{"compound": "WMoIrCu5", "space_group": "No. 38", "method": "r2SCAN", "enthalpy of formation [eV/atom]": 0.25}
{"compound": "monoclinic CsHSO4", "method": "PBE0@PBE", "calculated bandgap energy [eV]": 8.33}
{"compound": "AlScGaN3", "space_group": "I4mm", "system": "(110) surface, 8.6 Å film", "method": "PBE", "calculated minimum direct energy gap [eV]": 1.567}
{"compound": "HfNF", "space_group": "No. 31", "system": "(100) surface, thickness t = 8.3 Å", "method": "optB88-vdW", "IP [eV]": 4.56}
{"compound": "α-PtO2", "space_group": "P-3m1", "system": "sheet, 3 layers", "method": "r2SCAN", "IP [eV]": 7.25}
{"compound": "BiSbSe3", "space_group": "No. 160", "system": "sheet, 3L", "method": "rev-vdW-DF2", "calculated bandgap energy [eV]": 0.29}
{"compound": "Ta3Ge5Si", "space_group": "C2", "system": "Zr substituting for Ta (next to 7 Ge and 3 Si), 1 in 9", "method": "PBEsol", "mean density of states in a window of roughly ±0.4 eV centred on EF [states/eV per atom]": 0.310}
{"compound": "SiSn", "space_group": "F-43m", "method": "PET-MAD-S 1.6 (machine-learned potential)", "average volume per atom [Å^3/atom]": 27.4}
{"compound": "InGaO3", "space_group": "R-3", "method": "LDA", "unit-cell edge length a [Å]": 5.196, "lattice parameter c [Å]": 13.98, "calculated density [g/cc]": 7.089, "average nearest-neighbor distance ⟨dNN⟩ [Å]": 1.971, "smallest interatomic separation [Å]": 1.941}
{"compound": "YSc2In3N6", "space_group": "No. 12", "system": "(100) surface, thickness t = 7.0 Å", "method": "PBEsol", "EA [eV]": 3.09}
{"compound": "AlW2", "space_group": "Fmmm", "system": "(001) surface, 13.1 Å film", "method": "PBEsol", "surface energy γ [J/m2]": 3.91}
{"compound": "NbWMo2S8", "space_group": "No. 25", "method": "GFN1-xTB (tight binding)", "mean density of states in a window of roughly ±0.4 eV centred on EF [states/eV per atom]": 0.364}
{"compound": "ScAlGa6O12", "space_group": "No. 1", "method": "SevenNet-0 (machine-learned potential)", "remark": "doubtful: the cell and its end members may not have kept one structure", "enthalpy of mixing ΔH_mix from the Cm end members ScGa3O6 and AlGa3O6 [meV/atom]": 2.827}
{"compound": "scheelite SrWO4", "space_group": "No. 88", "system": "(001) surface, thickness t = 8.9 Å", "method": "MACE-MPA-0 (machine-learned potential)", "surface energy γ [J/m2]": 0.48}
{"compound": "Pd3PtTe4", "system": "(10-10) film, roughly 7 Å in thickness, outermost Te sites occupied by S", "method": "PBEsol", "work function φ [eV]": 5.46}
{"compound": "TaVO5", "space_group": "No. 11", "method": "r2SCAN", "calculated bandgap energy [eV]": 1.92}
{"compound": "In3GaSb4", "space_group": "Cm", "system": "(010) surface, 11.6 Å film", "method": "r2SCAN", "IP [eV]": 4.75}
{"compound": "4H-Ag", "system": "(0001) surface, thickness t = 11.9 Å", "method": "SCC-DFTB (tight binding)", "surface energy γ [J/m2]": 1.07, "experiment": "Ag (Fm-3m): mean surface energy = 1.14 J/m² (crystal-vapour)"}
{"compound": "NbNiSi", "space_group": "No. 216", "method": "PBE+rVV10L", "remark": "doubtful: it includes the strain energy of another functional's geometry", "enthalpy of formation [eV/atom]": -0.34}
{"compound": "TaNbN2", "space_group": "No. 25", "system": "neutral Nb antisite on the Ta site, 32 atoms per supercell, pure elements as reference", "method": "AM05", "remark": "doubtful: it includes the strain energy of another functional's geometry", "defect formation enthalpy ΔHf [eV]": 0.01}
{"compound": "PtPdSi2", "space_group": "No. 9", "method": "WC", "mean density of states in a window of roughly ±0.4 eV centred on EF [states/eV per atom]": 0.262}
{"compound": "WS2", "space_group": "No. 194", "system": "sheet, 1 monolayer", "method": "HSE06@PBE", "IP [eV]": 5.95, "experiment": "WS2 (R3m): ionisation energy = 5.74 eV (film, 1 layer)"}
{"compound": "SrCaGe", "space_group": "No. 62", "system": "neutral Ge vacancy, 24 atoms per supercell, pure elements as reference", "method": "LDA", "remark": "doubtful: it includes the strain energy of another functional's geometry", "defect formation enthalpy ΔHf [eV]": 3.05}
{"compound": "InGa3Al4P6As2", "space_group": "No. 8", "method": "PBE", "hole effective mass (harmonic mean over directions) [mₑ]": 0.245, "enthalpy of mixing ΔH_mix from the Amm2 end members Ga2Al2P3As and In2Al2P3As [meV/atom]": 8.000}
{"compound": "ZrTiBr3Cl3", "space_group": "No. 157", "system": "neutral native Ti interstitial, calculated in a cell of 24 atoms", "method": "LDA", "mean density of states in a window of roughly ±0.4 eV centred on EF [states/eV per atom]": 0.582, "spin polarization around the Fermi energy [%]": 56.11, "total magnetic moment per cell [μ_B]": 5.12, "largest atomic spin magnetic moment [μ_B]": 1.781}
{"compound": "AuNiPdSn", "space_group": "P3m1", "method": "PBE", "mean density of states in a window of roughly ±0.2 eV centred on EF [states/eV per atom]": 0.492, "average electron speed at the Fermi level [10⁵ m/s]": 4.695}
{"compound": "rocksalt KCl", "space_group": "No. 225", "system": "(001) surface, thickness t = 9.4 Å", "method": "PBEsol", "average nearest-neighbor distance ⟨dNN⟩ [Å]": 3.099, "slab thickness between the outermost nuclei [Å]": 6.248}
{"compound": "Au", "space_group": "Fm-3m", "system": "neutral Au vacancy, 27-atom cell", "method": "rVV10", "remark": "doubtful", "mean density of states in a window of roughly ±0.4 eV centred on EF [states/eV per atom]": 0.262}
{"compound": "Ge3Si3N8", "space_group": "No. 166", "method": "PBE", "calculated largest gap near EF [eV]": 1.656, "calculated energy gap between occupied and unoccupied states [eV]": 1.656}
{"compound": "KMnFeAs2", "space_group": "No. 67", "method": "PET-OMat-S (machine-learned potential)", "lowest optical-branch frequency at the BZ center (negative for an imaginary mode) [cm-1]": 92.51}
{"compound": "Ga2AlNP2", "space_group": "No. 44", "method": "PET-MAD-S 1.6 (machine-learned potential)", "average volume per atom [Å^3/atom]": 16.7}
{"compound": "GaAlSb2", "space_group": "No. 160", "system": "(11-20) surface, thickness t = 8.7 Å", "method": "AM05", "IP [eV]": 4.66}